DFT results

formula & symmetry & system & experimental value & theory & remark & top zone-centre optical mode [cm⁻¹] \\
\hline
V3HfO8 & P-4m2 & - & - & MACE-MPA-0 (machine-learned potential) & without LO-TO splitting & 641 \\
LiBGeO4 & I-4 & +1.5% shear strain between [110] and [001] & - & DFT-PBE & without LO-TO splitting & 895 \\
InHg & R-3m & -2.4% (0001) biaxial strain & - & PET-OMAD-S (machine-learned potential) & without LO-TO splitting & 132 \\
InCdScO4 & R3m & under 7.5 GPa & - & DFT-r2SCAN & without LO-TO splitting & 635 \\
PbSi7C4Ge4 & P3m1 & - & - & PET-OMAD-S (machine-learned potential) & without LO-TO splitting & 734 \\
delta-MoC & - & - & - & DFT-PBE & without LO-TO splitting & 377 \\
In3BP2As2 & Pmm2 & - & - & DFT-r2SCAN & without LO-TO splitting & 585 \\
AgYOS & I-4m2 & under 4 GPa & - & PET-MAD-S 1.6 (machine-learned potential) & without LO-TO splitting & 423 \\
ZrAl2SrO6 & Imm2 & - & - & MACE-MPA-0 (machine-learned potential) & without LO-TO splitting & 747 \\
Pb7S4Se3 & R-3m & - & - & DFT-PBE & without LO-TO splitting & 218 \\
CdCl2 & R-3m & - & - & vdW-DF-C09 & without LO-TO splitting & 234 \\
Sn2C3Si3 & R3m & - & - & PET-OMat-S (machine-learned potential) & without LO-TO splitting & 812 \\
Zn2MgSe3 & P3m1 & - & - & DFT-PBEsol & without LO-TO splitting & 309 \\
YTaO4 & P-4m2 & - & YTaO4 (M fergusonite (monoclinic)): highest zone-centre phonon 825 cm⁻¹ (Raman-active modes only, Raman spectroscopy) & DFT-PBEsol & without LO-TO splitting & 664 \\
GeZnO2 & P4mm & - & - & rVV10 & without LO-TO splitting & 536 \\
half-Heusler TiCoSb & F-43m & at 2 GPa & TiCoSb (half-Heusler, F-43m) at ambient pressure: highest zone-centre phonon 264 cm⁻¹ (300 K, Raman spectroscopy) & DFT-PBEsol & without LO-TO splitting & 271 \\
HgKAs & P63mc & - & - & PET-OMat-S (machine-learned potential) & without LO-TO splitting & 134 \\
ordered In0.5Al0.5As & P-3m1 & - & - & MACE-MPA-0 (machine-learned potential) & without LO-TO splitting & 198 \\
AlOs2Mo & Fm-3m & - & - & DFT-PBE & without LO-TO splitting & 312 \\
CuMgO2 & R-3m & - & - & DFT-PBE & without LO-TO splitting & 476 \\
L10 NiFe & P4/mmm & +1% biaxial strain in the (001) plane & - & CHGNet 0.3.0 (machine-learned potential) & without LO-TO splitting & 154 \\
wurtzite GaAs & P63mc & - & GaAs (P63mc): highest zone-centre phonon 267 cm⁻¹ (nanostructure, Raman scattering at room temperature) & PW91 & without LO-TO splitting & 254 \\
InGaAsSb & R3m & at 6 GPa & - & DFT-PBE & without LO-TO splitting & 260 \\
CSi2N4 & P21/m & +2% uniaxial strain along [010], other dimensions held & - & MACE-MPA-0 (machine-learned potential) & without LO-TO splitting & 939 \\